Simulation summary

- tetragonal PH4Br (#129), freestanding sheet, 3L: HSE06+D3 CBM effective mass 0.72 m_0
- rhombohedral Rh3InPbS2 (#166), neutral rhodium on the sulfur site (Rh_S), 28-atom supercell: AM05 electronic density of states near the Fermi level (within about 0.4 eV) 0.449 states/eV per atom
- tetragonal U2Pt2In (#136): GAM calculated electronic band gap 0.00 eV; vs experiment: band gap = 0 eV (metallic, no gap)
- tetragonal MnIr2Co (#119): TM (remark: doubtful: it includes the strain energy of another functional's geometry) formation enthalpy -0.10 eV atom⁻¹
- Sc10Sb3As3 (P-62m), neutral Sb interstitial, 32-atom cell, from the pure elements: PET-OMAD-S (machine-learned potential) defect formation energy -1.52 eV
- orthorhombic TiNi4Cu3 (#69): DFT-HSE06 electronic density of states near the Fermi level (within about 0.4 eV) 0.384 states/eV per atom
- Ba2LaAg6, (10-10) slab, thickness ≈ 7 Å, indexed as {11-20} in the underlying hexagonal cell, Hg substituted for the outermost Ag: DFT (LDA) work function 3.46 eV
- triclinic Na2B2Se7 (#2), sodium-site potassium (K_Na), on 1 of 8 sublattice sites: DFT-HSE06 (remark: doubtful: the cell isn't fully relaxed) calculated maximum gap around the Fermi energy 2.558 eV, calculated gap between the highest occupied and lowest unoccupied levels 2.558 eV
- orthorhombic In2GaBSb4 (#25): DFT-r2SCAN a 4.290 Å, b 8.604 Å, unit cell dimension c 6.254 Å
- trigonal Bi4As2S3 (#164): r2SCAN+D4 calculated maximum gap around the Fermi energy 0.799 eV, calculated gap between the highest occupied and lowest unoccupied levels 0.799 eV
- HfS3, freestanding sheet: DFT-r2SCAN E_vac − E_VBM 6.24 eV
- RbAgGaF6 (C2), (100) surface, 8.6 Å film: DFT-PBEsol work function 6.87 eV
- Ta12MoW5 (Cm), middle pair: DFT-r2SCAN electronic density of states near the Fermi level (within about 0.4 eV) 0.919 states/eV per atom, pair association energy (negative favors association) -0.003 eV
- rhombohedral Pt2NiSi4(11-20) (#166), 5.7 Å slab: DFT-r2SCAN work function 4.92 eV
- tetragonal KBa3Nb4O12 (#123), neutral niobium self-interstitial (Nb_i), 40-atom supercell: DFT-HSE06 electronic density of states near the Fermi level (within about 0.4 eV) 0.220 states/eV per atom
- cubic MgZrPtPd (#216), magnesium-site zinc (Zn_Mg), on 1 of 8 sublattice sites: DFT-PBEsol electronic density of states near the Fermi level (within about 0.4 eV) 0.601 states/eV per atom
- orthorhombic Sc3Mn2IrSnGe2 (#38): PET-OMat-S (machine-learned potential) modulus of rigidity (Hill average) 48.36 GPa, Young's modulus E in the Hill approximation 123.3 GPa, maximum zone-centre phonon frequency ω_max of the modelled cell 256.0 cm⁻¹, enthalpy of mixing ΔH_mix from the Amm2 end members Sc3Mn2IrGe3 and Sc3Mn2IrSn3 25.95 meV/atom, Poisson's ratio (Hill) 0.275, polycrystalline longitudinal elastic wave velocity v_l 4.626 km/s
- triclinic ordered PbSe0.25Te0.75 (#2), lead-site bismuth (Bi_Pb) (next to 1 Se and 5 Te), on 1 of 16 sublattice sites: r2SCAN+rVV10 energy of substitution 1.26 eV
- cubic K2MnH6 (#225): DFT (LDA) largest local magnetic moment (spin contribution) 2.999 Bohr magnetons
- RbLi2SbBr6 (R-3): DFT (LDA) hole conductivity effective mass (directional harmonic mean) 2.189 m_0
- monoclinic Ca8PtIn2(001) (#12), 13.5 Å slab: r2SCAN+SOC (remark: doubtful: it includes the strain energy of another functional's geometry) E_surf 0.75 J/m²
- triclinic Cd2CuP2O8(001) (#2), 13.0 Å slab: HISS CBM depth below vacuum 3.52 eV
- Th5Pb4 (P63/mcm), Cd substituting for Pb (8-fold site), 1 in 16: SCAN+rVV10 (remark: doubtful: it includes the strain energy of another functional's geometry) energy of substitution 0.91 eV
- orthorhombic ZnGa2SnN4 (#25), neutral gallium vacancy (V_Ga), 32-atom supercell: r2SCAN+rVV10 (remark: doubtful: the moment doesn't fit the electron count, so bands are partly filled on this k-mesh) total spin moment m_s of the cell 2.877 Bohr magnetons, largest local magnetic moment (spin contribution) 0.710 Bohr magnetons